r2SCAN gives FeIr2Cu (R-3m) a K_0 of 249 GPa.

r2SCAN+rVV10 predicts that yttrium bismuth iodide (YBiI6) (C2, No. 5) has a K_0 of 12 GPa.

r2SCAN+U gives lithium iron platinum oxide (LiFePtO4) (Imma, No. 74) a K_0 of 121 GPa.

r2SCAN gives zirconium ruthenium aluminum silicide (Zr3RuAl3Si2) (P-62m, No. 189) a K_0 of 144 GPa.

r2SCAN predicts that Y2IrSn2 intermetallic (C2/m, No. 12) has a K_0 of 90 GPa.

r2SCAN gives Ni2In-type EuH2 a K_0 of 50 GPa. In the lab, EuH2 (Pnma) shows a bulk modulus of 39.9 GPa (powder, compression in helium).

r2SCAN gives Ca4AuZn intermetallic (P4/mmm, No. 123) a K_0 of 30 GPa.

r2SCAN gives CuIrSiS4 (Imma, No. 74) a K_0 of 118 GPa.

r2SCAN predicts that calcium cobalt boride (Ca2Co5B4) (Fmmm, No. 69) has a K_0 of 169 GPa.

r2SCAN+rVV10 predicts that C14H14MnN10 (P-1, No. 2) has a K_0 of 17 GPa.

r2SCAN gives Cu3Nb(PO4)4 (Pm, No. 6) a K_0 of 47 GPa.

r2SCAN gives barium magnesium manganese sulfide (BaMgMnS3) (Cmcm, No. 63) a K_0 of 50 GPa.

r2SCAN gives La2MgN2 (I4/mmm) a K_0 of 92 GPa.

r2SCAN predicts that terbium copper aluminum germanide (Tb3CuAl3Ge2) (P-62m, No. 189) has a K_0 of 90 GPa.

r2SCAN predicts that Sc3Pd2In3 intermetallic (P-62m, No. 189) has a K_0 of 93 GPa.

r2SCAN+rVV10 gives Ba3ScBi3 intermetallic (P21/c, No. 14) a K_0 of 29 GPa.

r2SCAN predicts that SrNiRhCu intermetallic (R3m, No. 160) has a K_0 of 80 GPa.

r2SCAN gives trigonal LaSc3(BO3)4 a K_0 of 160 GPa.

r2SCAN gives Ta4GeC2As (P-6m2, No. 187) a K_0 of 231 GPa.

r2SCAN predicts that titanium niobium zinc carbide (Ti2NbZnC) (P4/mmm, No. 123) has a K_0 of 171 GPa.

r2SCAN gives HoPdSn intermetallic (P-62m, No. 189) a K_0 of 106 GPa.

r2SCAN gives Sc8P3S4 (C2/m, No. 12) a K_0 of 97 GPa.

r2SCAN gives Sr2Bi2O2Se3 (C2/m) a K_0 of 43 GPa.

r2SCAN predicts that calcium manganese arsenide (CaMn6As4) (P-6m2, No. 187) has a K_0 of 65 GPa.

r2SCAN+rVV10 predicts that Ba4Rh2AgZn intermetallic (P-6m2, No. 187) has a K_0 of 21 GPa.

r2SCAN gives Pt2ZnGa2 intermetallic (P-3m1, No. 164) a K_0 of 155 GPa.

r2SCAN+rVV10 gives α-As2Se3 a K_0 of 20 GPa. As measured, As2Se3 (amorphous) has a bulk modulus of 14 GPa (adiabatic).

r2SCAN gives tetragonal Zr2Cu a K_0 of 114 GPa.

r2SCAN gives Y2NiIn intermetallic (P4/mmm, No. 123) a K_0 of 73 GPa.

r2SCAN gives La6In5Sb (Immm) a K_0 of 50 GPa.

r2SCAN gives SrPt3In2 (P6/mmm) a K_0 of 119 GPa.

r2SCAN gives lanthanum silver zinc silicide (La3Ag2Zn2Si4) (Immm, No. 71) a K_0 of 85 GPa.